Simulation summary

Compound & Symmetry & System & measured & Method & Remark & Result \\
\hline
WPtGe2 & Fm-3m & - & - & PBEsol & - & wavenumber of the lowest-lying optical phonon at the Brillouin zone centre (negative if imaginary) 130.7 cm⁻¹; electron-phonon interaction constant lambda 0.306; mean free path of electrons at 300 K 12.39 nm \\
InP & - & - & volume = 25.03 Å³/atom (diffraction) & PBEsol+D3(BJ) & - & V/N 25 Å³ per atom \\
GaN & - & 3 GPa & GaN (wurtzite, P63mc) at ambient pressure: band gap = 3.3 eV & GW (G0W0 from PBE) & - & calculated band gap 3.2 eV \\
cubic Rb$_2$Te & - & - & Rb2Te (phase not stated): band gap = 3.3 eV & GW (G0W0 from PBE) & - & calculated band gap 3.5 eV \\
TiMo$_3$ & No. 65 & - & - & LDA & - & V/N 15 Å³ per atom \\
ordered Hg$_{0.5}$Mg$_{0.5}$S & No. 160 & - & - & LDA & - & C13 45.39 GPa; C33 91.26 GPa; C44 14.32 GPa; Poisson's ratio ν$_H$ in the Hill approximation 0.380; polycrystalline longitudinal elastic wave velocity v$_l$ 4.069 km s⁻¹; shear sound speed (polycrystalline) 1.793 km s⁻¹ \\
SrCd$_2$Ga$_2$ & No. 139 & - & - & r2SCAN & doubtful: it includes the strain energy of another functional's geometry & formation energy -0.4 eV/atom \\
TiSiC$_2$ & No. 115 & - & - & r2SCAN & - & V/N 12 Å³ per atom \\
beta1-Cu$_3$Al & No. 225 & 5 GPa & - & r2SCAN & - & D(E) averaged from about 0.2 eV below to about 0.2 eV above E$_F$ 0.253 states/eV per atom; mean Fermi velocity ⟨v$_F$⟩ 12.22 10⁵ m/s; direction-averaged Drude plasma frequency 9.381 eV; direction-averaged resistivity scaling figure of merit (ρ$_{0λ}$) 6.993 10⁻¹⁶ Ω m² \\
TaHf$_2$C$_3$ & No. 164 & - & - & r2SCAN & - & formation energy -1.0 eV/atom \\
NaCl-type LaS & - & biaxial ε$_∥$ = +1%, (001) plane & - & PBEsol & - & D(E) averaged from about 0.2 eV below to about 0.2 eV above E$_F$ 0.572 states/eV per atom; mean Fermi velocity ⟨v$_F$⟩ 6.914 10⁵ m/s; direction-averaged Drude plasma frequency 5.774 eV; Drude plasma frequency for light polarized in the basal plane 5.724 eV; c-axis Drude plasma frequency 5.872 eV; direction-averaged resistivity scaling figure of merit (ρ$_{0λ}$) 11.07 10⁻¹⁶ Ω m² \\
ordered InAs$_{0.75}$Sb$_{0.25}$ & No. 156 & - & - & PET-OMAD-S (machine-learned potential) & - & formation energy -0.1 eV/atom \\
Au$_2$CuIn & No. 187 & - & - & r2SCAN & - & theoretical density 13.54 g/cm³; mean NN distance 2.743 Å; lattice parameter a 3.015 Å; c 8.914 Å; Au-site bond length averaged over the 12 nearest neighbours 2.923 Å \\
bcc Na & - & - & volume = 39.49 Å³/atom (293 K, diffraction) & PBEsol & - & V/N 36 Å³ per atom \\
Y$_3$CuAu$_2$ & No. 164 & - & - & PET-OMAD-S (machine-learned potential) & - & V/N 22 Å³ per atom \\
CSi3 & Fmm2 & - & - & PBEsol & - & calculated band gap 0.0 eV \\
ordered Sc$_{0.5}$Al$_{0.5}$N & No. 160 & +0.5% strain applied along the [1-100] axis & - & PBE & doubtful & directionally averaged hole effective mass (harmonic mean) 2.231 m0 \\
In$_2$AlN$_3$ & No. 164 & - & - & GW (G0W0 from PBEsol) & - & calculated E$_g$^dir 1.970 eV \\
B4 MgSe & - & - & - & GLLB-SC & - & directionally averaged hole effective mass (harmonic mean) 0.614 m0 \\
LaSc$_3$As$_4$ & No. 221 & - & - & PBEsol & - & Voigt–Reuss–Hill shear modulus 49.01 GPa; Young's modulus (Voigt–Reuss–Hill average) 122.4 GPa; ω$_{max}$(Γ) of the simulation cell 249.3 cm⁻¹; excess enthalpy over a mechanical mixture of Fm-3m ScAs and Fm-3m LaAs 137.7 meV per atom; Poisson's ratio ν$_H$ in the Hill approximation 0.249; polycrystalline longitudinal elastic wave velocity v$_l$ 5.245 km s⁻¹ \\
TlBiTe$_2$ & No. 166 & - & - & PBEsol & - & calculated band gap 0.2 eV \\
Mo3Cu & Pm-3m & - & - & PBEsol & - & electrical resistivity at 300 K 11 μΩ·cm \\
ZnAl2Se4 & I-4 & - & density = 4.3 g/cm³, a = 5.49, c = 10.8 Å (defect chalcopyrite, 298 K) & PBEsol & - & theoretical density 4.380 g/cm³; mean NN distance 2.414 Å; lattice parameter a 5.519 Å; c 10.83 Å; mean bond length at the Al site for 4-fold coordination 2.407 Å \\
B2 RhIn & - & - & volume = 16.32 Å³/atom (diffraction) & r2SCAN & - & V/N 16 Å³ per atom \\